DFT results

When CrGeO4 in I41md is calculated with hybrid DFT (HSE06), the electronic band gap at the HSE06 level is 1.10 eV.
We ran hybrid DFT (HSE06) on Na3Fe2N4 in Pnma and found that its electronic band gap at the HSE06 level is 0.00 eV.
When TlOsO4 in I41/a is calculated with hybrid DFT (HSE06), the electronic band gap at the HSE06 level is 1.11 eV.
We ran hybrid DFT (HSE06) on Na4Fe2O5 in P-1 and found that its electronic band gap at the HSE06 level is 3.72 eV.
When inverse spinel CoFe2O4 in Imma is calculated with hybrid DFT (HSE06), the electronic band gap at the HSE06 level is 1.79 eV.
We ran hybrid DFT (HSE06) on Mn4TaS8 in R3m and found that its electronic band gap at the HSE06 level is 0.00 eV.
When BaCrF4 in R-3 is calculated with hybrid DFT (HSE06), the electronic band gap at the HSE06 level is 3.75 eV.
When Cs4NiO2Br3 in P21/m is calculated with hybrid DFT (HSE06), the electronic band gap at the HSE06 level is 3.10 eV.
When Ga2Cr3O8 in C2/m is calculated with hybrid DFT (HSE06), the electronic band gap at the HSE06 level is 1.70 eV.
When Cr5O6F6 in C2/m is calculated with hybrid DFT (HSE06), the electronic band gap at the HSE06 level is 0.06 eV.
We ran hybrid DFT (HSE06) on Na2Cu2Mn3O10 in C2/m and found that its electronic band gap at the HSE06 level is 2.56 eV.
When Sm2Mo2O7 in I41/a is calculated with hybrid DFT (HSE06) (remark: 4f levels left out), the electronic band gap at the HSE06 level is 0.89 eV.
We ran hybrid DFT (HSE06) on Cs4Ni2Ti2O9 in C2 and found that its electronic band gap at the HSE06 level is 1.93 eV.
When MnTaO4 in I41md is calculated with hybrid DFT (HSE06), the electronic band gap at the HSE06 level is 2.66 eV.
When rutile CrO2 in P42/mnm is calculated with hybrid DFT (HSE06), the electronic band gap at the HSE06 level is 0.00 eV.
We ran hybrid DFT (HSE06) on Sr2FeMoO6 in I4/mmm and found that its electronic band gap at the HSE06 level is 0.00 eV. As measured, it has a band gap of 0 eV (a metal, no gap).
We ran hybrid DFT (HSE06) on Mn7O8 in Fm-3m and found that its electronic band gap at the HSE06 level is 2.14 eV.
When Na2CuMnF6 in P21/c is calculated with hybrid DFT (HSE06), the electronic band gap at the HSE06 level is 2.48 eV.
We ran hybrid DFT (HSE06) on Sr2TiReO6 in I4/m and found that its electronic band gap at the HSE06 level is 0.85 eV.
When NiCr2S4 in I41md is calculated with hybrid DFT (HSE06), the electronic band gap at the HSE06 level is 1.34 eV.
We ran hybrid DFT (HSE06) on BiCoO3 in Pbcm and found that its electronic band gap at the HSE06 level is 2.69 eV. As measured, BiCoO3 (tetragonal perovskite, P4mm) has a band gap of 1.7 eV (powder, soft X-ray emission and absorption).
When CuMn2F6 in C2/m is calculated with hybrid DFT (HSE06), the electronic band gap at the HSE06 level is 2.35 eV.
We ran hybrid DFT (HSE06) on Cs2MnCl5 in P4/mmm and found that its electronic band gap at the HSE06 level is 2.32 eV.
We ran hybrid DFT (HSE06) on K2AgCuF6 in P21/c and found that its electronic band gap at the HSE06 level is 1.18 eV.